{"compound": "rhombohedral B2Ga2Al3Sb7", "space_group": "#160", "method": "PET-OMat-S (machine-learned potential)", "formation energy [eV atom⁻¹]": 0.1}
{"compound": "hexagonal La2O3", "space_group": "P-3m1", "system": "-0.75% uniaxial strain along [1-100]", "method": "DFT-HSE06", "V/N [Å3/atom]": 16, "experimental value": "unstrained La2O3 (Ia-3): volume = 18.62 Å³/atom (diffraction)"}
{"compound": "SrCa2S3", "space_group": "P-3m1", "method": "PET-OMat-S+D3(BJ) (machine-learned potential)", "V/N [Å3/atom]": 24}
{"compound": "ScNbSn", "space_group": "P4/nmm", "system": "on the lattice of ScNbGe", "method": "rev-vdW-DF2", "electronic DOS in a window of about ±0.2 eV centered on the Fermi energy [states/eV per atom]": 0.945}
{"compound": "tetragonal TiGaSb", "space_group": "#129", "method": "OFR2", "V/N [Å3/atom]": 19}
{"compound": "rhombohedral BaAuGe2", "space_group": "#166", "method": "MS2", "calculated bandgap energy [eV]": 0.0}
{"compound": "dhcp palladium", "method": "DFT-r2SCAN", "electronic DOS in a window of about ±0.2 eV centered on the Fermi energy [states/eV per atom]": 2.153, "mean Fermi speed [10⁵ m/s]": 2.367}
{"compound": "YScCu2", "space_group": "P4/mmm", "method": "DFT-r2SCAN", "(ρλ)_ab [10⁻¹⁶ Ω m²]": 10.41, "ρ × λ parallel to the c axis [10⁻¹⁶ Ω m²]": 14.44}
{"compound": "rhombohedral Ba2PdSe", "space_group": "#166", "method": "PET-OMat-S (machine-learned potential)", "frequency of the lowest Γ-point optical mode (negative values denote imaginary frequencies) [cm-1]": 63.02, "directionally averaged lattice thermal conductivity κ_L at 300 K [W/mK]": 2.396, "κ_lat ⊥ c at 300 K [W/mK]": 2.296, "κ_ph ∥ c at 300 K [W/mK]": 2.595, "average lattice thermal conductivity of the isotopically pure crystal at 300 K [W/mK]": 2.429}
{"compound": "rhombohedral LaGaO3", "space_group": "R-3c", "system": "+2.4% biaxial strain in the (0001) plane", "method": "PET-OMat-S (machine-learned potential)", "V/N [Å3/atom]": 13, "experimental value": "unstrained LaGaO3 (R-3c): volume = 11.91 Å³/atom (diffraction)"}
{"compound": "Ti3W2Al", "space_group": "P4/mmm", "method": "PET-OMat-S (machine-learned potential)", "max. Γ phonon freq. (computed cell) [cm-1]": 321.8}
{"compound": "W2Cr3Si", "space_group": "Amm2", "method": "DFT-r2SCAN", "density [g cm⁻³]": 11.75, "average distance from each atom to its closest neighbor [angstrom]": 2.517, "cell parameter a [angstrom]": 4.194, "unit cell dimension b [angstrom]": 4.183, "unit cell dimension c [angstrom]": 8.893, "Si-site bond length averaged over the 14 nearest neighbours [angstrom]": 2.740}
{"compound": "tetragonal Ra2AuInO4", "space_group": "#123", "method": "DFT-HSE06", "frequency of the lowest Γ-point optical mode (negative values denote imaginary frequencies) [cm-1]": 57.55}
{"compound": "AuCuGa4", "space_group": "P4/mmm", "method": "LAK", "calculated bandgap energy [eV]": 0.0}
{"compound": "monoclinic Ru4CN2O", "space_group": "#10", "method": "DFT-r2SCAN", "Ru-site bond length averaged over the 6 nearest neighbours [angstrom]": 2.181}
{"compound": "orthorhombic LaYRhNi", "space_group": "#38", "method": "DFT-PBEsol", "formation energy [eV atom⁻¹]": -0.5}
{"compound": "orthorhombic InGa3Sb2As2", "space_group": "#25", "method": "r2SCAN+SOC", "remark": "doubtful: it includes the strain energy of another functional's geometry", "formation energy [eV atom⁻¹]": -0.3}
{"compound": "rhombohedral Ti2AlN", "space_group": "#166", "method": "r2SCAN+rVV10", "electronic DOS in a window of about ±0.2 eV centered on the Fermi energy [states/eV per atom]": 0.430, "mean Fermi speed [10⁵ m/s]": 3.526, "polarization-averaged intraband plasma energy [eV]": 3.782, "Drude plasma frequency for light polarized in the basal plane [eV]": 3.791, "Drude plasma energy ħω_p along the c axis [eV]": 3.763, "(ρλ)_avg over directions [10⁻¹⁶ Ω m²]": 14.90}
{"compound": "tetragonal CoCuSn4", "space_group": "#123", "method": "DFT-PBEsol", "V/N [Å3/atom]": 20}
{"compound": "trigonal Cd3Mg3Se5Te", "space_group": "#156", "method": "optB88-vdW", "remark": "doubtful: it includes the strain energy of another functional's geometry", "formation energy [eV atom⁻¹]": -0.9}
{"compound": "cubic BaSrAuSb", "space_group": "#216", "method": "PBEsol on HSE06 bands + spin-orbit coupling", "μ_n (directional avg., T = 300 K) [cm2/V·s]": 355.7, "μ_h (300 K, directional average) [cm2/V·s]": 161.3}
{"compound": "tetragonal Cu4Zn2Al", "space_group": "#139", "method": "vdW-DF-cx", "formation energy [eV atom⁻¹]": 0.1}
{"compound": "tetragonal ScTiNi4Al2", "space_group": "#123", "method": "DFT-r2SCAN", "V/N [Å3/atom]": 13}
{"compound": "tetragonal V2Pd3", "space_group": "#139", "method": "DFT-PBEsol", "formation energy [eV atom⁻¹]": -0.2}